First-principles data

PBEsol gives Na2NbNO6 (R32, no. 155) (remark: doubtful) a hole mass (harmonic mean over directions) of 1.770 m_e.
PBE+U predicts that Fe2B2O5 (P-1, no. 2) has a largest spin moment on one atom of 3.760 μB.
As measured, unstrained MoN (P63mc) has a volume of 10.01 Å³/atom (diffraction). PET-OMat-S (machine-learned potential) predicts that NiAs-type MoN (P63/mmc) (+4.5% uniaxial strain along [11-20]) has a volume of 10.2 Å³ per atom.
PET-MAD-S 1.6 (machine-learned potential) predicts that W2TiGeSi5 (I4mm, no. 107) has a formation energy of -0.29 eV per atom.